Simulation summary

[HSE] KSc2NbO6 [R3]: calculated band gap Eg = 5.05 eV
[GGA-PBEsol] KRbU2O6 [Fm-3m], uniaxial [111] strain of +1%: calculated band gap Eg = 0.30 eV
[r²SCAN] NpIr2Si2 [P4/nmm], +2.25% uniaxial strain along [001], other dimensions held (remark: not the ground state): calculated band gap Eg = 0.00 eV
[HSEsol] NiAg5In4 [C2/m], biaxially strained by +2.4% in the (001) plane: calculated band gap Eg = 0.00 eV
[HISS] Al5WCo4 [P4/mmm]: calculated band gap Eg = 0.00 eV
[B1WC] Ba2SrCaS4 [Imma]: calculated band gap Eg = 3.06 eV
[r²SCAN] ZnCuAl4O8 [F-43m], at 8 GPa: calculated band gap Eg = 0.00 eV
[GGA-PBEsol] TlGeBiI6 [P312], in the unit cell of CsGeBiI6: calculated band gap Eg = 1.91 eV
[r²SCAN] VHfS4 [I-4], ferromagnetic: calculated band gap Eg = 0.00 eV
[GFN1-xTB (tight binding)] Nb5Se4 [I4/m], +3% biaxial strain in the (110) plane: calculated band gap Eg = 0.00 eV; vs experiment: unstrained Nb5Se4 (I4/m): band gap 0 eV (a metal, no gap)
[r²SCAN] A15 V3Pd [Pm-3n], +2.4% shear strain between [110] and [001]: calculated band gap Eg = 0.00 eV; vs experiment: unstrained V3Pd (A15, Pm-3n): band gap 0 eV (a metal, no gap)
[HISS+SOC] Ti6Ge2Si [P-62m]: calculated band gap Eg = 0.00 eV
[r2SCANh] MgCd2Hg2Te5 [I-4m2], -2% uniaxial strain along [001]: calculated band gap Eg = 1.03 eV
[HSE] CrMnAl2 [P4/mmm]: calculated band gap Eg = 0.00 eV
[GGA-PBEsol] SnSbSe2 [P21/m], -0.5% biaxial strain in the (001) plane: calculated band gap Eg = 0.00 eV
[SCAN] ZrSiC2 [R3m] (remark: doubtful: the gap is so narrow that the bands may be crossed or inverted): calculated band gap Eg = 0.11 eV
[MN15] BaLaSe2F [P4/nmm]: calculated band gap Eg = 2.29 eV
[HSE] Ta8Ru3Zn [P4/mmm], at 8 GPa: calculated band gap Eg = 0.00 eV
[GW (G₀W₀@r2SCAN)] hexagonal InGaO3: calculated band gap Eg = 3.37 eV; vs experiment: InGaO3 (β-Ga2O3 type, C2/m): band gap 3.3 eV (approximate)
[AM05] MgPd3Cu2 [P-3m1]: calculated band gap Eg = 0.00 eV
[HSE06+D3(BJ)] SO3 [P21/c], +3% biaxial strain in the (001) plane, other dimensions held: calculated band gap Eg = 7.38 eV
[GAM] SrLaCu2Ge12 [I4/mmm], +1% biaxial strain in the (100) plane: calculated band gap Eg = 0.00 eV
[GGA-PBEsol] LiNbS3 [R-3]: calculated band gap Eg = 0.88 eV
[PBE0-1/3] C30H18 [P21/c], at 4 GPa: calculated band gap Eg = 4.07 eV